Computed values

Mg₂Th₃C (space group P4₁32) by DFT-PBEsol → volume per atom 24.1 A^3/atom
AlAgPo₂ (space group I4̄2d) by hybrid DFT (HSE06) → volume per atom 34.0 A^3/atom
SmOAt (space group P4/nmm) by r2SCAN+rVV10 → volume per atom 25.9 A^3/atom
VFeLi₂O₄ (space group P1) by r2SCAN+U → volume per atom 8.8 A^3/atom
Zr3Nb2Ga3 (space group P63/mcm) by DFT-PBEsol → volume per atom 18.4 A^3/atom
CaMg2Cu2 (space group I4/mmm) by BEEF-vdW → volume per atom 21.5 A^3/atom
Mg2Pd5Zn3 (space group P4/mmm) by DFT (r2SCAN) → volume per atom 14.6 A^3/atom
Al₂ZnSe₄ (space group I4̄) by hybrid DFT (HSE06) → volume per atom 24.4 A^3/atom; vs lab value: volume = 23.58 Å³/atom (diffraction)
TaHfCAs (space group P3̄m1) by DFT (r2SCAN) → volume per atom 14.9 A^3/atom
PdLiCs₂I₅ (space group P4/mmm) by r2SCAN+rVV10 → volume per atom 40.4 A^3/atom
BaNdO₄B (space group R32) by DFT (r2SCAN) → volume per atom 15.3 A^3/atom
In₂KP₂ (space group P2/m) by DFT (r2SCAN) → volume per atom 28.5 A^3/atom
BiYTe₃ (space group R3m) by r2SCAN+rVV10 → volume per atom 34.5 A^3/atom
InP by DFT (r2SCAN) → volume per atom 25.7 A^3/atom; vs lab value: volume = 25.03 Å³/atom (diffraction)
Tl₄GeO₄ (space group I4₁/a) by DFT (r2SCAN) → volume per atom 23.1 A^3/atom
Li₂SiAs₂ (space group Fdd2) by DFT (r2SCAN) → volume per atom 19.5 A^3/atom
CaNH (space group Pnma) by DFT (r2SCAN) → volume per atom 11.3 A^3/atom
BeNi₂CoSi₂ (space group P3̄m1) by DFT (r2SCAN) → volume per atom 10.1 A^3/atom
cubic CdO₂ (space group Pa3̄) by DFT (r2SCAN) → volume per atom 12.5 A^3/atom
NaOH (space group P4/nmm) by rev-vdW-DF2 → volume per atom 11.0 A^3/atom; vs lab value: NaOH (P21/m): volume = 10.98 Å³/atom (diffraction)
ScRbF₄ (space group P4/mmm) by DFT (r2SCAN) → volume per atom 18.0 A^3/atom
MoHf₂Ge₂ (space group P4/mbm), treated as non-magnetic by DFT (r2SCAN) → volume per atom 17.4 A^3/atom
Pb₂SiO₄ (space group Cm) by DFT (r2SCAN) → volume per atom 19.6 A^3/atom; vs lab value: Pb2SiO4 (C2): volume = 16.01 Å³/atom (diffraction)
ZnLiSb (space group F4̄3m) by r2SCAN+rVV10 → volume per atom 21.0 A^3/atom